Calculated properties

With r2SCAN, we obtain for a (0001) slab of NaHf4P5 in P63/mmc, hexagonal a WF of 1.81 eV.
With r2SCAN+rVV10, we obtain for a (010) slab of Bf-titanium monoboride a γ_surf of 2.32 J/m^2.
Calculations on PaON in P4/nmm, tetragonal with HSE06 yield a K_HSE06 of 261 GPa, a modulus of rigidity from HSE06 of 107 GPa and a HSE06 Young's modulus of 282 GPa.
Calculations on BaGaSnH in P3m1, trigonal with r2SCAN+rVV10 yield a net magnetization of 0.00 Bohr magnetons per atom.
Calculations on Ba3Pd8 in P-4m2 with r2SCAN yield a ΔH_f of -0.49 eV/atom.
Calculations on strontium disulfide in C2/c, monoclinic with r2SCAN yield a computed minimum direct energy gap of 1.78 eV.
Calculations on Ge(111) terminated with 2/3 P and 1/3 Cl under +1.2% strain with PBEsol (remark: counted from the hydrogen-terminated face) yield a change in surface stress of 2.52 N/m.
Calculations on HfO2: monoclinic HfO2 with 3 H added, in charge state +1, structure ceb33f with PBEsol yield an energy relative to the initial configuration of -0.76 eV.
Calculations on Er4Pt3 in R-3m, rhombohedral with r2SCAN yield a ΔH_f of -1.24 eV/atom.
With r2SCAN, we obtain for O_i in NaBa2VO5 in P21/m, monoclinic a binding energy E_b of one inserted O atom of 0.62 eV, a ΔV on adding one O atom of 17.9 Å³ and a change in total magnetic moment of the cell on adding one O atom of 0.00 μ_B.
With r2SCAN, we obtain for Na3ScV2O8 in C2/m, monoclinic a net magnetization of 0.00 Bohr magnetons per atom.
With r2SCAN, we obtain for anhydrite II (anhydrous calcium sulfate) an electronic contribution to the dielectric constant from r2SCAN of 2.61. As measured, it has an electronic permittivity of 2.5 (anhydrite, polycrystal, optical frequencies).
Calculations on calcium metastannate in R3c, rhombohedral with r2SCAN+rVV10 yield a computed minimum direct energy gap of 3.33 eV.
Calculations on CaNi in R-3m, rhombohedral with r2SCAN yield a V/N of 19.1 Å³ per atom.
With RPBE, we obtain for a (001) slab of La2RhPd in Amm2, orthorhombic a RPBE ΔE_ads(*N) of -0.40 eV.
With r2SCAN, we obtain for KZnP in P-6m2, hexagonal a net magnetization of 0.00 Bohr magnetons per atom.
With r2SCAN, we obtain for scandium orthoaluminate in P63cm, hexagonal a crystal density of 3.89 g/cm3 and a cohesive energy (E_coh) of 6.80 eV/atom. As measured, ScAlO3 (perovskite, Pnma) has a density of 4.28 g/cm³.
Calculations on GaIn3As4 (ε = −2%) with HSE with spin-orbit coupling, exact exchange interpolated by composition yield an intervalley separation from Γ to the lowest X or L valley of 0.545 eV.
With PBE, we obtain for B2 thorium monoarsenide a V/N of 24.3 Å³ per atom. Measurements on ThAs (Fm-3m) find a volume of 26.62 Å³/atom (diffraction).
Calculations on Y2Ni2Sn in Immm, orthorhombic with BEEF-vdW yield a ΔH_f of -0.60 eV/atom.
Calculations on Pt/Ni3/Re1/Ag1 at −0.2% strain with PBEsol yield a combined strain energy of the magnetic and cap layers of 2.38 J/m^2.
Calculations on NaSb2F7 in C2, monoclinic with G₀W₀@r2SCAN yield a G0W0-corrected r2SCAN minimum direct band gap of 7.76 eV and an offset of the smallest direct gap above the band gap in G0W0 starting from r2SCAN of 0.24 eV.
Calculations on InAlS3 in Cmc21, orthorhombic with HSE06 yield a V/N of 24.3 Å³ per atom.
With r2SCAN, we obtain for PdAc2O4 in I4/mmm, tetragonal a crystal density of 9.15 g/cm3, an energy above the convex hull of competing phases of 40 meV/atom, a cohesive energy (E_coh) of 5.98 eV/atom and a Fermi-level density of states of 0.39 per eV per atom.